Simulation summary

Within GW (G0W0@r²SCAN), ScBO3 (space group C2/c) is found to have a calculated E$_g$ of 7.3 eV. Within DFT (PBE), Pd on Pd(100), at 480 K and 0.05 ML/s is found to have an activation energy for terrace diffusion of 0.730 eV. the dysprosium nickel osmium silicide DyNiOsSi$_2$ (space group P4/nmm) was studied in r2SCAN meta-GGA, where its calculated density equals 9.86 g cm⁻³, its decomposition energy ΔE$_d$ (compound minus competing phases) equals 30 meV/atom and its Fermi-level density of states equals 0.57 per eV per atom. Within VASP (PBE, initial state), the H–Si–O–Si(O)–OCH$_3$ dimer under +2% strain is found to have a shift of the oxygen 1s core level of -0.39 eV, a Si 2p XPS shift of the left-hand atom of 0.40 eV and a ΔE$_B$(Si 2p) of the right atom of 0.73 eV. LaBiO2Se (space group I4mm) was studied in r²SCAN+D4, where its calculated density equals 7.89 g cm⁻³ and its decomposition energy ΔE$_d$ (compound minus competing phases) equals -1 meV/atom. Mg-doped AlN (10^15.6 cm⁻³) grown at 750 °C with an anion share of 1 was studied in our DFT code (r²SCAN), where its Fermi level E$_F$ at T = 300 K equals 0.295 eV, its acceptor ionization energy E$_A$ equals 0.309 eV and its supersaturation expressed as a chemical potential difference equals -0.495 eV. Within VASP (PBEsol), BAs with 25% BP, doped with 10^18.78 cm⁻³ Be, grown at 900 °C with anion share 0 (remark: an upper limit) is found to have a log10 of the compensating charge density in cm⁻³ of 12. Within DFT (PBEsol), the thorium iridium silicide ThIr$_2$Si$_2$ (space group I4/mmm) is found to have a magnetic moment per atom of 0.0 μB/atom. Tl$_2$Zn$_3$Se$_2$S$_2$ (space group P$\bar{4}$m2) was studied in HSE06 hybrid DFT, where its calculated E$_g$ equals 1.1 eV. scandium orthoaluminate (ScAlO$_3$) (space group R3m) was studied in r2SCAN meta-GGA, where its volume per atom equals 10 A^3/atom. When ScAlO3 (Pnma) is measured, the volume is 9.30 Å³/atom (283 K, diffraction). Within HSE06 hybrid DFT, cesium trifluorostannate (CsSnF$_3$) (space group R3m) is found to have a calculated direct band gap of 4.13 eV. intermetallic Rh$_3$CuSn$_2$ (space group P$\bar{3}$m1) was studied in r2SCAN meta-GGA, where its volume per atom equals 15 A^3/atom. Ruddlesden-Popper Ba$_2$ZrS$_4$ was studied in r2SCAN meta-GGA, where its magnetic moment per atom equals 0.0 μB/atom. Within DFT (PBE), the NH-bridged dimer F-Si(O)-NH-Si-H (strain = +1%) is found to have a strain and steric energy of 0.50 eV per dimer and an ionisation energy I of 4.85 eV. Within HSE06 hybrid DFT, the cobalt iridium chloride CoIrCl$_6$ (space group F222) is found to have a calculated E$_g$ of 2.5 eV. the lanthanum tin telluride LaSnTe$_3$ (space group P4/nmm) was studied in DFT (PBEsol), where its volume per atom equals 31 A^3/atom. LaCu5 (space group Cmcm) (pH: 7) was studied in a Pourbaix diagram (r²SCAN, with tabulated energies of ions and oxides), where its thermodynamic driving force for aqueous decomposition at pH 7 and a potential of 0 V equals 0.94 eV/atom, its fraction of non-O, non-H atoms dissolved or released as gas at pH 7 and 0 V equals 17 % and its PBR based on oxygen-containing solid products (pH 7, 0 V) equals 0.0. Within r2SCAN meta-GGA, the lutetium scandium gallium oxide Lu$_5$ScGa$_{10}$O$_{24}$ (space group I4$_1$22) is found to have a ΔE$_f$ of -2.8 eV/atom. Within DFT (PBE), the (010) facet of barium calcium aluminum silicide Ba$_2$CaAl$_2$Si$_2$ (space group Immm) is found to have a surface energy γ of 0.2 J/m^2. Within r²SCAN+rVV10, Y$_2$H$_3$Se (space group P4/nmm) is found to have a volume per atom of 14 A^3/atom. the lithium copper telluride Li$_3$CuTe$_2$ (space group Ibam) was studied in r2SCAN meta-GGA, where its calculated density equals 4.35 g cm⁻³, its decomposition energy ΔE$_d$ (compound minus competing phases) equals 59 meV/atom and its cohesive energy per atom equals 3.05 eV/atom. vacancy-ordered double perovskite K2PdCl6 (space group Fm-3m) was studied in HSE06+D3, where its calculated E$_g$ equals 2.3 eV. beta-trilithium tantalate was studied in HSE06 hybrid DFT, where its calculated direct band gap equals 6.29 eV. As measured, it has a smallest direct gap of 4.85 eV (diffuse reflectance). the erbium copper hydride ErCuH (space group R$\bar{3}$m) was studied in r2SCAN meta-GGA, where its volume per atom equals 15 A^3/atom.